Simulation summary

## Hf$_{2}$CB [I4$_{1}$/amd]
r2SCAN results
basal-plane ρ$_{e}$-ph at 300 K: 7.500 uOhm cm
c-axis resistivity due to electron-phonon scattering at 300 K: 13.83 uOhm cm
electron-phonon coupling constant λ: 0.304
electron mean free path at 300 K: 13.62 nm

## HfPdNiAl [P6$_{3}$mc]
r2SCAN results
basal-plane ρ$_{e}$-ph at 300 K: 18.43 uOhm cm
c-axis resistivity due to electron-phonon scattering at 300 K: 33.30 uOhm cm
electron-phonon coupling constant λ: 0.384
electron mean free path at 300 K: 6.287 nm

## Hf$_{2}$O [P$\bar{3}$m1], in the unit cell of Ti$_{2}$O
PBEsol results
basal-plane ρ$_{e}$-ph at 300 K: 19.39 uOhm cm
c-axis resistivity due to electron-phonon scattering at 300 K: 7.419 uOhm cm
electron-phonon coupling constant λ: 0.255
electron mean free path at 300 K: 12.44 nm

## CaZn$_{2}$GaSi [I$\bar{4}$m2], in the unit cell of CaZn$_{2}$AlSi
PBEsol results
basal-plane ρ$_{e}$-ph at 300 K: 8.401 uOhm cm
c-axis resistivity due to electron-phonon scattering at 300 K: 83.14 uOhm cm
electron-phonon coupling constant λ: 0.306
electron mean free path at 300 K: 15.03 nm

## Ti$_{2}$NP [R3m], in the unit cell of Ti$_{2}$NAs
r2SCAN results
remark: doubtful
basal-plane ρ$_{e}$-ph at 300 K: 29.04 uOhm cm
c-axis resistivity due to electron-phonon scattering at 300 K: 34.51 uOhm cm
electron-phonon coupling constant λ: 0.112
electron mean free path at 300 K: 20.45 nm

## NiAl$_{4}$ [R$\bar{3}$m]
PBEsol results
basal-plane ρ$_{e}$-ph at 300 K: 6.292 uOhm cm
c-axis resistivity due to electron-phonon scattering at 300 K: 5.826 uOhm cm
electron-phonon coupling constant λ: 0.346
electron mean free path at 300 K: 15.68 nm

## Ti6Al2C [P-62m], on the lattice of Ti6Ga2C
PBEsol results
basal-plane ρ$_{e}$-ph at 300 K: 203.6 uOhm cm
c-axis resistivity due to electron-phonon scattering at 300 K: 22.11 uOhm cm
electron-phonon coupling constant λ: 0.340
electron mean free path at 300 K: 2.922 nm

## Ta [Im-3m], -1% uniaxial strain along [001]
PBEsol results
basal-plane ρ$_{e}$-ph at 300 K: 12.62 uOhm cm
c-axis resistivity due to electron-phonon scattering at 300 K: 12.22 uOhm cm
electron-phonon coupling constant λ: 0.947
electron mean free path at 300 K: 3.667 nm
expt.: unstrained Ta (Im-3m): resistivity = 12.4 μΩ cm (bulk), electron–phonon coupling constant = 0.7 (empirical, from tunnelling and Tc data); unstrained Ta (bcc, Im-3m): resistivity = 12.4 μΩ cm (293 K)

## B11 TiAu
r2SCAN results
basal-plane ρ$_{e}$-ph at 300 K: 12.86 uOhm cm
c-axis resistivity due to electron-phonon scattering at 300 K: 32.75 uOhm cm
electron-phonon coupling constant λ: 0.247
electron mean free path at 300 K: 8.931 nm

## bct In
r2SCAN results
basal-plane ρ$_{e}$-ph at 300 K: 10.39 uOhm cm
c-axis resistivity due to electron-phonon scattering at 300 K: 11.35 uOhm cm
electron-phonon coupling constant λ: 1.214
electron mean free path at 300 K: 7.161 nm
expt.: resistivity = 8.33 μΩ cm (in the basal plane, 298 K), resistivity = 8 μΩ cm (tetragonal, single crystal, along c, 298 K), electron–phonon coupling constant = 0.805 (inversion of superconducting tunnelling spectra)

## ZrTiZnGa [I$\bar{4}$m2]
r2SCAN results
basal-plane ρ$_{e}$-ph at 300 K: 32.04 uOhm cm
c-axis resistivity due to electron-phonon scattering at 300 K: 84.12 uOhm cm
electron-phonon coupling constant λ: 0.413
electron mean free path at 300 K: 3.705 nm

## LaYS$_{2}$ [P4/mmm]
r2SCAN results
basal-plane ρ$_{e}$-ph at 300 K: 26.39 uOhm cm
c-axis resistivity due to electron-phonon scattering at 300 K: 24.84 uOhm cm
electron-phonon coupling constant λ: 0.670
electron mean free path at 300 K: 4.408 nm